DFT results

PbFe2SnO6 in Fm-3m was studied in PET-OMat-S (machine-learned potential), where its speed of sound (longitudinal, polycrystalline) equals 5.521 km/s, its speed of sound (shear waves, polycrystal) equals 2.975 km/s and its elastic-constant Debye temperature T_D equals 432.2 K. Mo4AlSe8 in F-43m was studied in MACE-MPA-0 (machine-learned potential), where its speed of sound (longitudinal, polycrystalline) equals 4.530 km/s, its speed of sound (shear waves, polycrystal) equals 2.387 km/s and its elastic-constant Debye temperature T_D equals 288.8 K. cubic perovskite BaTiO3 (initial space group: Pm-3m) was studied in MACE-MPA-0 (machine-learned potential), where its speed of sound (longitudinal, polycrystalline) equals 7.267 km/s, its speed of sound (shear waves, polycrystal) equals 4.212 km/s and its elastic-constant Debye temperature T_D equals 590.3 K. Measurements on BaTiO3 (P4mm) find a longitudinal speed of sound of 5470 m/s (298 K, poled ceramic, along poling axis, constant D (piezoelectrically stiffened)) and a transverse speed of sound of 3160 m/s (298 K, poled ceramic, constant D (piezoelectrically stiffened)). Within SevenNet-l3i5 (machine-learned potential), rock salt NbC (using the NbN cell parameters) is found to have a speed of sound (longitudinal, polycrystalline) of 8.654 km/s, a speed of sound (shear waves, polycrystal) of 4.814 km/s and an elastic-constant Debye temperature T_D of 716.8 K. As measured, unstrained NbC (Fm-3m) has a Debye temperature of 761 K (calorimetric, per gram-atom of alloy, low-temperature heat capacity). Within rev-vdW-DF2, 6H-SiC in P6_3mc (relaxed from P63mc polymorph 2) is found to have a speed of sound (longitudinal, polycrystalline) of 12.08 km/s, a speed of sound (shear waves, polycrystal) of 7.670 km/s and an elastic-constant Debye temperature T_D of 1149 K. As measured, it has a longitudinal speed of sound of 13260 m/s (6H, 300 K) and a Debye temperature of 1200 K (6H, 300 K). As measured, SiC (phase not stated) has a transverse speed of sound of 7640 m/s (ceramic, density 3.1 g/cm3, acoustic microscopy pulse echo). PaN in P6_3mc was studied in r2SCAN meta-GGA, where its speed of sound (longitudinal, polycrystalline) equals 4.165 km/s, its speed of sound (shear waves, polycrystal) equals 1.941 km/s and its elastic-constant Debye temperature T_D equals 246.4 K. SnSi5C6 in Cm was studied in GFN1-xTB (tight binding), where its speed of sound (longitudinal, polycrystalline) equals 9.505 km/s, its speed of sound (shear waves, polycrystal) equals 5.569 km/s and its elastic-constant Debye temperature T_D equals 813.8 K. L12 LaSn3 in Pm-3m was studied in DFT-LDA, where its speed of sound (longitudinal, polycrystalline) equals 3.807 km/s, its speed of sound (shear waves, polycrystal) equals 2.093 km/s and its elastic-constant Debye temperature T_D equals 234.7 K. In the lab, it shows a Debye temperature of 205 K (calorimetric, experimental value quoted from Bucher et al.). NbN in Fm-3m was studied in DFT (PBE), where its speed of sound (longitudinal, polycrystalline) equals 7.597 km/s, its speed of sound (shear waves, polycrystal) equals 3.888 km/s and its elastic-constant Debye temperature T_D equals 586.8 K. Measurements on it find a Debye temperature of 363 K (calorimetric, heat capacity). Measurements on NbN (hexagonal epsilon-NbN, P63/mmc) find a longitudinal speed of sound of 8.77 km/s (ceramic, 300 K, ultrasonic interferometry) and a transverse speed of sound of 4.91 km/s (ceramic, 300 K, ultrasonic interferometry). Within EAM (force field), NiPd3 in Pm-3m (using the Al3Ni cell parameters) is found to have a speed of sound (longitudinal, polycrystalline) of 3.760 km/s, a speed of sound (shear waves, polycrystal) of 1.512 km/s and an elastic-constant Debye temperature T_D of 205.0 K. Within DFT (PBEsol), Ba2RuTaO6 in Fm-3m is found to have a speed of sound (longitudinal, polycrystalline) of 6.212 km/s, a speed of sound (shear waves, polycrystal) of 3.452 km/s and an elastic-constant Debye temperature T_D of 484.9 K. Ga4N3P in P-43m (on the lattice of Al4N3P) was studied in DFT (PBEsol), where its speed of sound (longitudinal, polycrystalline) equals 7.119 km/s, its speed of sound (shear waves, polycrystal) equals 3.729 km/s and its elastic-constant Debye temperature T_D equals 533.5 K. half-Heusler ScNiBi was studied in MACE-MPA-0 (machine-learned potential), where its speed of sound (longitudinal, polycrystalline) equals 4.414 km/s, its speed of sound (shear waves, polycrystal) equals 2.461 km/s and its elastic-constant Debye temperature T_D equals 298.2 K. MnN in Fm-3m was studied in MACE-MPA-0 (machine-learned potential) (remark: not the ground state), where its speed of sound (longitudinal, polycrystalline) equals 5.474 km/s, its speed of sound (shear waves, polycrystal) equals 3.288 km/s and its elastic-constant Debye temperature T_D equals 518.8 K. TaMo in Pm-3m was studied in MACE-MPA-0 (machine-learned potential), where its speed of sound (longitudinal, polycrystalline) equals 5.243 km/s, its speed of sound (shear waves, polycrystal) equals 2.384 km/s and its elastic-constant Debye temperature T_D equals 311.8 K. Within revTPSS, rock salt InN is found to have a speed of sound (longitudinal, polycrystalline) of 6.153 km/s, a speed of sound (shear waves, polycrystal) of 3.529 km/s and an elastic-constant Debye temperature T_D of 499.1 K. Experimentally, InN (wurtzite, P63mc) has a Debye temperature of 660 K (calorimetric, calorimetry). IrMnCoSi in F-43m was studied in MACE-MPA-0 (machine-learned potential), where its speed of sound (longitudinal, polycrystalline) equals 5.360 km/s, its speed of sound (shear waves, polycrystal) equals 2.494 km/s and its elastic-constant Debye temperature T_D equals 360.4 K. Within MACE-MPA-0 (machine-learned potential), CaTaO3 in Pm-3m is found to have a speed of sound (longitudinal, polycrystalline) of 6.258 km/s, a speed of sound (shear waves, polycrystal) of 2.873 km/s and an elastic-constant Debye temperature T_D of 409.9 K. NaCl-type SnS (using the SnSe cell parameters) was studied in DFT-LDA, where its speed of sound (longitudinal, polycrystalline) equals 4.112 km/s, its speed of sound (shear waves, polycrystal) equals 2.487 km/s and its elastic-constant Debye temperature T_D equals 278.0 K. Measurements on unstrained SnS (Pnma) find a longitudinal speed of sound of 3715 m/s (ultrasonic pulse echo) and a transverse speed of sound of 1701 m/s (ultrasonic pulse echo). Measurements on unstrained SnS (orthorhombic, Pnma) find a Debye temperature of 270 K (80 K). Within MACE-MPA-0 (machine-learned potential), NbFe2Al in Fm-3m (using the VFe2Al cell parameters) is found to have a speed of sound (longitudinal, polycrystalline) of 8.474 km/s, a speed of sound (shear waves, polycrystal) of 4.504 km/s and an elastic-constant Debye temperature T_D of 659.4 K. Mg2Pb in Fm-3m (on the lattice of Mg2Sn) was studied in DFT-LDA, where its speed of sound (longitudinal, polycrystalline) equals 3.982 km/s, its speed of sound (shear waves, polycrystal) equals 2.245 km/s and its elastic-constant Debye temperature T_D equals 254.4 K. In experiments on unstrained Mg2Pb (Fm-3m), the Debye temperature is 275 K (from elastic constants, from measured elastic constants). B2 CoAl in Pm-3m was studied in PET-OMAD-S (machine-learned potential), where its speed of sound (longitudinal, polycrystalline) equals 7.242 km/s, its speed of sound (shear waves, polycrystal) equals 4.250 km/s and its elastic-constant Debye temperature T_D equals 626.2 K. Experiment gives it a Debye temperature of 630 K (calorimetric, adiabatic low-temperature calorimetry). Hf3N4 in Fd-3m was studied in MACE-MPA-0 (machine-learned potential), where its speed of sound (longitudinal, polycrystalline) equals 5.308 km/s, its speed of sound (shear waves, polycrystal) equals 2.662 km/s and its elastic-constant Debye temperature T_D equals 376.8 K. half-Heusler LiMgBi was studied in PET-OMat-S (machine-learned potential), where its speed of sound (longitudinal, polycrystalline) equals 3.250 km/s, its speed of sound (shear waves, polycrystal) equals 1.839 km/s and its elastic-constant Debye temperature T_D equals 203.8 K. Within EAM (force field), TiMoCoNi in F-43m is found to have a speed of sound (longitudinal, polycrystalline) of 4.936 km/s, a speed of sound (shear waves, polycrystal) of 2.130 km/s and an elastic-constant Debye temperature T_D of 296.3 K. Within DFT (PBE), RuGe in Pm-3m is found to have a speed of sound (longitudinal, polycrystalline) of 5.458 km/s, a speed of sound (shear waves, polycrystal) of 2.635 km/s and an elastic-constant Debye temperature T_D of 366.1 K. In4PAs3 in I-42m was studied in PET-OMat-S (machine-learned potential), where its speed of sound (longitudinal, polycrystalline) equals 4.095 km/s, its speed of sound (shear waves, polycrystal) equals 2.298 km/s and its elastic-constant Debye temperature T_D equals 248.4 K. C15 NaPt2 in Fd-3m was studied in PET-OMat-S (machine-learned potential), where its speed of sound (longitudinal, polycrystalline) equals 3.923 km/s, its speed of sound (shear waves, polycrystal) equals 2.101 km/s and its elastic-constant Debye temperature T_D equals 265.8 K. InTe in P6_3/mmc was studied in PBE+D3(BJ), where its speed of sound (longitudinal, polycrystalline) equals 3.321 km/s, its speed of sound (shear waves, polycrystal) equals 1.816 km/s and its elastic-constant Debye temperature T_D equals 194.3 K. Experimentally, InTe (I4/mcm) has a Debye temperature of 169 K (single crystal, calorimetric, T^3 term of the specific heat). Within PET-OMat-S (machine-learned potential), B2 MnNi (using the MnZn cell parameters) is found to have a speed of sound (longitudinal, polycrystalline) of 4.966 km/s, a speed of sound (shear waves, polycrystal) of 2.555 km/s and an elastic-constant Debye temperature T_D of 356.8 K. Measurements on unstrained MnNi (L1_0, P4/mmm) find a Debye temperature of 422 K (calorimetric, low-temperature specific heat). Mo6GaAl in Pm-3 was studied in MACE-MPA-0 (machine-learned potential), where its speed of sound (longitudinal, polycrystalline) equals 6.737 km/s, its speed of sound (shear waves, polycrystal) equals 3.402 km/s and its elastic-constant Debye temperature T_D equals 456.7 K. Within DFT (PBEsol), CdFeO2 in P4/mmm (on the lattice of MgCdO2) is found to have a speed of sound (longitudinal, polycrystalline) of 5.500 km/s, a speed of sound (shear waves, polycrystal) of 2.364 km/s and an elastic-constant Debye temperature T_D of 351.5 K.